First-principles data

| Formula | Symmetry | Case | Method | Remark | Result | measured |
|---|---|---|---|---|---|---|
| ordered Mg0.8Zn0.2S | I4/m | - | DFT (PBE) | - | cell volume per atom 17.6 Å^3/atom | - |
| NiCuAl2 | P4/mmm | +4.5% biaxial strain in the (001) plane | PET-OMAD-S (machine-learned potential) | without LO-TO splitting | maximum zone-center phonon frequency (no LO-TO splitting) 391 cm⁻¹ | - |
| HfO2 | Pbcn | - | optB88-vdW | doubtful | harmonic mean of the directional hole effective masses 3.263 m₀ | - |
| ordered Ta0.25Nb0.75P | C2 | uniaxial [100] strain of +2% | DFT (PBEsol) | - | lattice parameter a 4.786 Å; unit-cell parameter b 11.17 Å; c 4.693 Å; density 7.724 g/cm3; mean nearest-neighbour (NN) spacing 2.517 Å; min. P–1NN distance 2.515 Å | - |
| CuPt-ordered GaAlAs2 | R3m | -3% uniaxial strain along [0001] | MACE-MPA-0 (machine-learned potential) | without LO-TO splitting | maximum zone-center phonon frequency (no LO-TO splitting) 340 cm⁻¹ | - |
| ordered Sn0.2Ge0.8 | R3m | (010) plane strained biaxially by +1.2% | DFT (PBE) | - | c 52.04 Å; density 5.070 g/cm3; mean nearest-neighbour (NN) spacing 2.548 Å; min. Ge–1NN distance 2.511 Å; longest Ge bond length in the first coordination shell 2.713 Å; lattice strain Δd/d_0 of the (010) planes -0.603 % | - |
| CoPtNi2 | C2/m | - | DFT (PBE) | - | density of states within about 0.2 eV of the Fermi energy 1.287 states/eV per atom; mean magnitude of the group velocity on the Fermi surface 2.523 10⁵ m/s; near-E_F spin polarization -72.66 %; largest atomic spin magnetic moment 1.760 μB | - |
| cubic SrTiO3 | Pm-3m | on the lattice of BaTiO3 | DFT (PBE) | - | frequency of the lowest Γ-point optical mode (negative values denote imaginary frequencies) -247.4 cm⁻¹; mean clamped-ion dielectric constant 6.514 | unstrained SrTiO3 (cubic perovskite, Pm-3m): electronic permittivity = 5.1 (single crystal, ellipsometry) |
| Th2AsN2 | I4/mmm | under 2 GPa | DFT (PBEsol) | - | cell volume per atom 19.6 Å^3/atom | - |
| CoNiAl2 | P4/mmm | (001) plane strained biaxially by +2% | EAM (force field) | - | cell volume per atom 11.8 Å^3/atom | - |
| parascandolaite (KMgF3) | - | - | RPBE | - | electron band mass 0.53 m₀ | - |
| alpha-NaAlO2 | - | under biaxial strain of +2.4% in the (0001) plane, other dimensions fixed | DFT (PBE) | - | static dielectric constant κ 10.1 | - |